Calculated properties

When zircon-type ThSiO4 is calculated with DD-r2SCANH with spin-orbit coupling, the calculated band gap is 8.44 eV.

We ran HSE06 with spin-orbit coupling on AlSb in F-43m and found that its calculated band gap is 1.54 eV. In experiments on it, the band gap is 1.6 eV (zincblende, 0 K).

We ran r2SCAN+rVV10 on VBO4 in I-4 and found that its calculated band gap is 3.33 eV.

We ran HSE06 on MgCd7O8 in P-6m2 and found that its calculated band gap is 1.20 eV.

We ran r²SCAN on CdIn2GeN4 in Pmn2_1 and found that its calculated band gap is 0.66 eV.

When ordered Hg0.2Cd0.8Te in R3m is calculated with r²SCAN, the calculated band gap is 0.60 eV. In experiments on Hg0.2Cd0.8Te (alloy, F-43m), the band gap is 1.05 eV (300 K, optical transmission).

When TlLuTe2 in R-3m is calculated with G0W0 with spin-orbit coupling, the calculated band gap is 1.24 eV.

When GdTeCl in Pmmn is calculated with HSE06, the calculated band gap is 2.11 eV.

We ran r2SCAN+rVV10 on TiGaGe in Cmcm and found that its calculated band gap is 0.00 eV.

We ran HSE06 on Ba(BF4)F in P2_1/m and found that its calculated band gap is 9.97 eV.

When Ba2MgS3 in Pnma is calculated with evGW0, the calculated band gap is 4.21 eV.

When Hf3AlC in Cmcm is calculated with r2SCAN+rVV10, the calculated band gap is 0.00 eV.

When In2TiO5 in Pnma is calculated with HSE06, the calculated band gap is 3.74 eV.

We ran DD-r2SCANH with spin-orbit coupling on BiAsO4 in P2_1/c and found that its calculated band gap is 5.12 eV.

We ran HSE06 on PbPdF4 in I4/mcm and found that its calculated band gap is 3.03 eV.

When MgGa2SiN4 in I-42m is calculated with DD-r2SCANH with spin-orbit coupling, the calculated band gap is 4.92 eV.

We ran r2SCAN+rVV10 on SrSbBr in C2/m and found that its calculated band gap is 0.00 eV.

When BaC4O4 in I4/mcm is calculated with HSEsol, the calculated band gap is 4.14 eV.

We ran r²SCAN on Ba4SnO6 in R-3c and found that its calculated band gap is 3.21 eV.

We ran r2SCANh on MgHg2Se3 in Cc and found that its calculated band gap is 1.06 eV.

We ran HSE06 on defect chalcopyrite CdIn2Se4 in I-4 and found that its calculated band gap is 1.85 eV. Experimentally, CdIn2Se4 (I-4) has a band gap of 1.3 eV (β, indirect, absorption edge).

We ran r2SCAN+rVV10 on TaRhGe in Pnma and found that its calculated band gap is 0.00 eV.

When LaIr2B2 in Fddd is calculated with r²SCAN, the calculated band gap is 0.00 eV.

When Bi2Te2O7 in C2/m is calculated with HSE06, the calculated band gap is 3.61 eV.